{"compound": "Cs2SnCl2I2", "space_group": "I4/mmm", "system": "+1.6% biaxial strain in the (100) plane", "method": "PET-OMAD-S+D3(BJ) (machine-learned potential)", "mean atomic volume [Å^3/atom]": 40}
{"compound": "SrAl2O4", "space_group": "Pnma", "system": "at 2.5 GPa", "method": "SevenNet-0 (machine-learned potential)", "mean atomic volume [Å^3/atom]": 10, "experiment": "SrAl2O4 (P21) at ambient pressure: volume 13.71 Å³/atom (diffraction)"}
{"compound": "GaAl₃N₃As", "space_group": "Pm", "system": "uniaxial strain ε = +1.6% along [100]", "method": "DFT-LDA", "mean atomic volume [Å^3/atom]": 13}
{"compound": "Ti₂Nb₂Ru", "space_group": "I4/mmm", "method": "DFT (PBEsol)", "mean atomic volume [Å^3/atom]": 16}
{"compound": "NbW", "space_group": "P4/nmm", "method": "rSCAN", "mean atomic volume [Å^3/atom]": 17}
{"compound": "SrCuGe", "space_group": "P63/mmc", "system": "-0.8% biaxial strain in the (11-20) plane", "method": "PET-MAD-S 1.6 (machine-learned potential)", "mean atomic volume [Å^3/atom]": 23}
{"compound": "ordered InAs₀.₂₅P₀.₂₅Sb₀.₅", "space_group": "Cm", "method": "optB88-vdW", "mean atomic volume [Å^3/atom]": 32}
{"compound": "Sr₆Si₂N", "space_group": "Fm3̄m", "method": "PET-OMAD-S (machine-learned potential)", "mean atomic volume [Å^3/atom]": 29}
{"compound": "ScAuCu", "space_group": "Cmcm", "method": "r2SCAN meta-GGA", "mean atomic volume [Å^3/atom]": 17}
{"compound": "ordered AlSCl₀.₅Br₀.₅", "space_group": "Cm", "method": "rVV10", "mean atomic volume [Å^3/atom]": 25}
{"compound": "ordered Ag₂AuTa₀.₅Nb₀.₅S₄", "space_group": "P4̄m2", "system": "biaxially strained by -2% in the (001) plane", "method": "DFT (PBEsol)", "mean atomic volume [Å^3/atom]": 25}
{"compound": "VPt2Al", "space_group": "Fm-3m", "method": "SevenNet-0 (machine-learned potential)", "mean atomic volume [Å^3/atom]": 15}
{"compound": "V2C", "space_group": "P-31m", "method": "SOGGA11", "mean atomic volume [Å^3/atom]": 11, "experiment": "V2C (Pbcn): volume 10.99 Å³/atom (diffraction)"}
{"compound": "ordered In₀.₂₅Al₀.₇₅As₀.₂₅Sb₀.₇₅", "space_group": "Cm", "system": "external pressure of 1 GPa", "method": "r2SCAN meta-GGA", "mean atomic volume [Å^3/atom]": 28}
{"compound": "NaAlTe₂", "space_group": "R3̄m", "method": "r2SCAN meta-GGA", "mean atomic volume [Å^3/atom]": 27}
{"compound": "Ti₂TaBi", "space_group": "P4/mmm", "method": "TM", "mean atomic volume [Å^3/atom]": 19}
{"compound": "Rb2AsF5", "space_group": "I4mm", "method": "DFT-LDA", "mean atomic volume [Å^3/atom]": 17}
{"compound": "HgAuBi₂As₂", "space_group": "Pm", "method": "AM05", "mean atomic volume [Å^3/atom]": 24}
{"compound": "Gd₂La₂O₃N", "space_group": "Pm", "method": "r2SCAN meta-GGA", "mean atomic volume [Å^3/atom]": 16}
{"compound": "RhPdCuAl", "space_group": "F4̄3m", "method": "HSE06 hybrid DFT", "mean atomic volume [Å^3/atom]": 13}
{"compound": "CoNi₂", "space_group": "I4/mmm", "system": "biaxially strained by +1% in the (001) plane", "method": "mBEEF", "mean atomic volume [Å^3/atom]": 11}
{"compound": "Co₃Ag₂Cu₃", "space_group": "P3m1", "method": "DFT (PBEsol)", "mean atomic volume [Å^3/atom]": 12}
{"compound": "ZnHgS2", "space_group": "Pmn21", "method": "HSE06 hybrid DFT", "mean atomic volume [Å^3/atom]": 24}
{"compound": "MgTaAu₂", "space_group": "P4/mmm", "method": "r2SCAN meta-GGA", "mean atomic volume [Å^3/atom]": 17}
{"compound": "Sr₂LaYAg₂Se₆", "space_group": "Cm", "method": "SevenNet-l3i5 (machine-learned potential)", "mean atomic volume [Å^3/atom]": 28}
{"compound": "Ag2Ga2S3Te", "space_group": "C2", "system": "+0.75% biaxial strain in the (010) plane", "method": "PET-OMat-S (machine-learned potential)", "mean atomic volume [Å^3/atom]": 24}
{"compound": "ordered In₀.₇₅Ga₀.₂₅Sb", "space_group": "P4̄m2", "method": "HSEsol", "mean atomic volume [Å^3/atom]": 32}
{"compound": "CsCaAt₃", "space_group": "P6₃/mmc", "method": "r²SCAN+D3(BJ)-ATM", "mean atomic volume [Å^3/atom]": 49}
{"compound": "LiTiRhPb", "space_group": "F4̄3m", "system": "uniaxial strain ε = +0.5% along [001]", "method": "DFT (PBEsol)", "mean atomic volume [Å^3/atom]": 16}
{"compound": "LiCa₂La₃Co₃Cu₃", "space_group": "C2", "method": "DFT (PBEsol)", "mean atomic volume [Å^3/atom]": 21}
{"compound": "HfMnPtRh", "space_group": "F4̄3m", "method": "DFT-LDA", "mean atomic volume [Å^3/atom]": 15}
{"compound": "AuInSe2", "space_group": "P1", "method": "DFT-LDA", "mean atomic volume [Å^3/atom]": 24}